Calculations on ZrSiO4 (space group P2, No. 3) with r2SCAN meta-GGA yield an average volume per atom of 18.8 A^3/atom. Measurements on ZrSiO4 (I41/amd) find a volume of 10.99 Å³/atom (diffraction). With SevenNet-0+D3(BJ) (machine-learned potential), we obtain for In2Ga3N5 (space group R3m, No. 160) (-1.2% biaxial strain in the (0001) plane) an average volume per atom of 12.9 A^3/atom. Calculations on GeSi2N4 (space group Pm, No. 6) with DFT (PBEsol) yield a smallest first-neighbour distance of silicon of 1.727 Å and a distance from silicon to the furthest atom in its first coordination sphere of 1.769 Å. With PBE+D3(BJ), we obtain for MgZnTe2 (space group P-4m2, No. 115) (+1.6% biaxial strain in the (110) plane) an electron effective mass m* of 0.12 m_0. With LAK, we obtain for Zr2Al3C4 (space group P63/mmc) a DOS within ~0.4 eV of E_F of 0.102 states/eV per atom. Calculations on MgSnN2 (space group R3m, No. 160) with DFT-LDA (remark: without LO-TO splitting) yield a highest optical phonon frequency at Γ of 682 cm^-1. With PET-OMat-S (machine-learned potential), we obtain for GaB2AsSb2 (space group P3m1, No. 156) (remark: without LO-TO splitting) a highest optical phonon frequency at Γ of 608 cm^-1. Calculations on WMo2Si6 (space group C222, No. 21) (+0.75% biaxial strain in the (010) plane) with DFT (PBEsol) yield an E_strained − E_unstrained of 2.328 meV per atom and a mean biaxial stress (tension positive) of 3.832 GPa. With DFT (PBE), we obtain for GaAlO3 (space group R-3c, No. 167) a lowest optical phonon frequency at Γ (imaginary shown as negative) of -165.6 cm^-1. With DFT (PBEsol), we obtain for InGaPSb (space group Cm) (-2.4% uniaxial strain along [001], other dimensions held) an average nearest-neighbor distance ⟨d_NN⟩ of 2.463 Å, a smallest first-neighbour distance of antimony of 2.592 Å and a distance from antimony to the furthest atom in its first coordination sphere of 2.844 Å. Calculations on ScGe2SbS5 (space group P3m1) (+2% biaxial strain in the (0001) plane) with rev-vdW-DF2 yield a calculated min. direct gap of 0.787 eV. With HSE06@PBE, we obtain for Ga3Al4PAs6 (space group Cm, No. 8) (-1% biaxial strain in the (100) plane) a calculated min. direct gap of 2.006 eV. Calculations on SrFe2ZrO6 (space group P4/mmm, No. 123) (at 8 GPa) with rigid-ion Morse (force field) yield an average volume per atom of 10.7 A^3/atom. Calculations on CdF2 (space group P3121, No. 152) with r2SCAN meta-GGA yield a ΔE (vs. P6222 phase) of -156.9 meV per atom. Calculations on Pd (space group Fd-3m) with PET-OMat-S (machine-learned potential) yield a VRH shear modulus G of 57.90 GPa, a Young's modulus (Voigt–Reuss–Hill average) of 154.0 GPa, an elastic constant C11 of 210.7 GPa, an elastic constant C12 of 121.1 GPa, an elastic constant C44 of 68.74 GPa and a ν_H of 0.330. Experimentally, Pd (Fm-3m) has a shear modulus of 44 GPa (ultrasonic pulse-echo overlap) and a Young's modulus of 121 GPa (isotropic mean value). Experimentally, Pd (fcc, Fm-3m) has a Poisson's ratio of 0.39 (298 K, annealed). Calculations on CsKHCl (space group P4mm, No. 99) (+2.4% uniaxial strain along [001], other dimensions held) with DFT-LDA yield a calculated band gap of 2.58 eV. Calculations on PbCaHf2O6 (space group P4/mmm, No. 123) with DFT (PBE) (remark: doubtful) yield a directionally averaged hole effective mass (harmonic mean) of 1.995 m_0. With PBE+U, we obtain for LiCrGe3O8 (space group Pc, No. 7) a net magnetic moment μ of 0.23 μB/atom. Calculations on In2Ga2SSe3 (space group P3m1, No. 156) (+2% biaxial strain in the (0001) plane) with r2SCAN+D3(BJ) yield an electron effective mass m* of 0.14 m_0. Calculations on Ga2Al2AsSb3 (space group R3m, No. 160) (-2.25% uniaxial strain along [0001]) with DFT-LDA yield a calculated band gap of 0.25 eV. With GFN1-xTB (tight binding), we obtain for TiO2 (space group P6222, No. 180) (-1% biaxial strain in the (10-10) plane) an average volume per atom of 16.9 A^3/atom. Experimentally, unstrained TiO2 (P42/mnm) has a volume of 10.40 Å³/atom (diffraction). With r2SCAN meta-GGA, we obtain for Ba2BiTaO6 (space group P4/mmm, No. 123) a formation enthalpy of -2.64 eV atom⁻¹. Calculations on BVCSn (space group R3m) with PBE+D3(BJ) yield a crystal density of 6.468 g/cm³, an average nearest-neighbor distance ⟨d_NN⟩ of 1.982 Å, a length of lattice vector a of 2.846 Å, a lattice parameter c of 21.12 Å and an avg. NN distance at the Sn site (13 neighbors) of 2.934 Å. Calculations on a sheet of SnBiSbTe4 with DFT (PBEsol) yield a lowest optical phonon frequency at Γ (imaginary shown as negative) of 28.48 cm^-1.